According to r2SCAN, with independent particles, TaW in Fd-3m (gap: HSE06, wavelength: 193, period: 100, width: 30, height: 150) has a film's refractive index n at 193 nm of 1.63 and a film's extinction coefficient k at 193 nm of 3.56.

According to r2SCAN meta-GGA, Ba₂GdNbO₆ double perovskite in I4/m, No. 87 (remark: the magnetic order is undecided) has a net magnetic moment of 0.70 μB per atom.

According to r2SCAN meta-GGA, intermetallic Ta₃Be₂ (001) in P4/mbm, No. 127 has a surface energy of 3.10 J/m².

According to r2SCAN meta-GGA, Ba3Zr2O7 in I4/mmm has a density of 6.08 g/cm³, an energy above competing phases of -1 meV/atom and a cohesive energy of 6.59 eV/atom.

According to r2SCAN+U, Mg₅VO₆ (magnesium vanadium oxide) in C2/m, No. 12 has a bulk modulus of 170 GPa.

At the r2SCAN meta-GGA level, S₂SbSc₄ in C2/m, No. 12 shows a formation energy of -1.43 eV per atom.

At the HSE06 hybrid DFT level, SrLaCuS₃ (strontium lanthanum copper sulfide) in Pnma, No. 62 shows a net magnetic moment of 0.00 μB per atom.

According to HSE06 hybrid DFT, HfO₁₂Rb₂Te₃ in R3̄m, No. 166 has a calculated band gap of 3.45 eV.

At the r2SCAN+rVV10 level, the (113) face of CaAg₆Ge₂ (calcium silver germanide) in P4/mmm, No. 123 shows a surface energy of 1.07 J/m².

According to r2SCAN meta-GGA, intermetallic Y₂AgHg in Fm3̄m, No. 225 has a spin polarisation of the current, negative for the minority spin of 0.00 %, a lowest plasma frequency of any direction of 4.38 eV, a highest plasma frequency of any direction of 4.38 eV, a resistivity times mean free path of 13.7 10⁻¹⁶ Ω m², a resistivity times mean free path, along the best axis of 13.7 10⁻¹⁶ Ω m² and a resistivity times mean free path, along the worst axis of 13.7 10⁻¹⁶ Ω m².

At the r2SCAN meta-GGA level, Y₂AuGe (yttrium gold germanide) in Amm2, No. 38 shows a shear modulus of 49 GPa and a Young's modulus of 125 GPa.

At the r2SCAN+U level, NaV₂O₅ (sodium vanadium oxide) in Pmmn, No. 59 shows a calculated least direct gap of 0.91 eV. Experiment gives it an optical gap of 0.9 eV (single crystal, 300 K, ellipsometry).

At the r2SCAN, from the Fermi surface level, intermetallic Os₂AuBe₃ in P4/mmm, No. 123 shows a mean plasma frequency of 6.70 eV.

At the r2SCAN meta-GGA level, the (100) face of OsGe (osmium germanide) in P2₁3, No. 198 shows a surface energy of 1.84 J/m².

At the r2SCAN+U+rVV10 level, CaO₃ (calcium oxide) in Aea2, No. 41 shows a volume of 11.9 Å³ per atom.

At the r2SCAN+rVV10 level, intermetallic BaRhPb (101) in Pnma, No. 62 shows a surface energy of 0.67 J/m².

At the isotropic Eliashberg theory in r2SCAN level, Y₄ThN₅ (yttrium thorium nitride) in I4/m, No. 87 shows a superconducting temperature by isotropic Eliashberg theory in r2SCAN of 0.0 K.

According to phonons alone in r2SCAN, at 300 K, Lu₅Ge₄ (lutetium germanide) in Cmce, No. 64 has a mean free path of electrons at 300 K in r2SCAN of 5.2 nm.

According to r2SCAN+rVV10, the (100) surface of In4As3P in P-43m has a surface energy of 0.91 J/m².

According to HSE06 hybrid DFT, α-ZnP2O6 in C2/c (temperature: 300) has a lattice thermal conductivity in its best direction at 300 K by the Boltzmann equation in HSE06 of 6.63 W/(m K), a mean lattice thermal conductivity with one isotope of each element at 300 K by the Boltzmann equation in HSE06 of 3.43 W/(m K), a share of the heat-carrying phonons' scattering that is by four-phonon collisions at 300 K by the Boltzmann equation in HSE06 of 17.2 %, a free path beyond which half of the heat is carried at 300 K by the Boltzmann equation in HSE06 of 5.2 nm, a lattice thermal conductivity along a at 300 K by the Boltzmann equation in HSE06 of 2.02 W/(m K) and a lattice thermal conductivity along b at 300 K by the Boltzmann equation in HSE06 of 1.83 W/(m K).

At the AMSET without the carriers' screening of phonons (r2SCAN's bands fitted to HSE06's, with spin-orbit coupling) level, chalcopyrite BeGeP₂ shows a mobility of holes at 600 K by AMSET of 152 cm²/(V s), a peak power factor with holes at 600 K by AMSET of 62.2 μW/(cm K²), a Seebeck coefficient with 10¹⁹ holes per cm³ at 600 K by AMSET of 420 μV/K, a peak figure of merit with holes at 600 K for an assumed lattice of 1.52, a mobility of holes at 600 K by AMSET along the second-best axis of 155 cm²/(V s) and a rate at which polar phonons scatter holes in the pure crystal at 600 K of 22.5 per ps.

At the r2SCAN+rVV10 level, CaCuN (calcium copper nitride) in P4₂/mmc, No. 131 shows a net magnetic moment of 0.00 μB per atom.

At the r2SCAN meta-GGA level, intermetallic Ba₃CaGa₃ in P6₃/mmc, No. 194 shows a density of 4.63 g/cm³, an energy above competing phases of 34 meV/atom, a cohesive energy of 2.80 eV/atom and a states at Fermi level of 0.61 per eV per atom.

At the r2SCAN+U level, CaFe₃O₁₂Si₄ in P2₁, No. 4 shows a formation energy of -2.70 eV per atom.

According to r2SCAN+rVV10, Pb4SiS6 in Cc has a density of 6.01 g/cm³, an energy above competing phases of 66 meV/atom and a cohesive energy of 3.90 eV/atom.

According to HSE06 hybrid DFT, YCoO₃ (yttrium cobalt oxide) in Pnma, No. 62 has a calculated least direct gap of 3.20 eV.

According to r2SCAN meta-GGA, the (151) surface of MgAg2Au3 in Cmmm has a surface energy of 0.98 J/m².

At the r2SCAN meta-GGA level, GeHf₂Sb₃ in P4̄m2, No. 115 shows a density of 9.89 g/cm³, an energy above competing phases of 6 meV/atom, a cohesive energy of 4.55 eV/atom and a states at Fermi level of 0.32 per eV per atom.

At the HSE06 hybrid DFT level, thortveitite-type Cd₂O₇V₂ shows a volume of 14.2 Å³ per atom. In the lab, Cd2O7V2 (P-1) shows a volume of 12.79 Å³/atom (296 K, diffraction).

At the Boltzmann equation in r2SCAN level, Cu₂SeSnTe₃Zn in Cm, No. 8 shows a share of the lattice thermal conductivity that is tunnelling between modes at 300 K by the Boltzmann equation in r2SCAN of 1.25 % and a mean width of the phonons, as a share of their frequency, at 300 K by the Boltzmann equation in r2SCAN of 1.51 %.

According to r2SCAN+U, NiO₄Se (112) in Cmcm, No. 63 has an ionization potential of 8.04 eV.

According to r2SCAN meta-GGA, intermetallic GdRh in Pm3̄m, No. 221 has a largest atomic moment of 7.08 μB, a magnetisation of 1.98 T, a size of the spin polarisation at Fermi level of 1 % and a lead of parallel spins over the best other order of 12 meV per magnetic atom. In the lab, GdRh (phase not stated) shows a saturation moment per atom of 3.3 μB (4.2 K).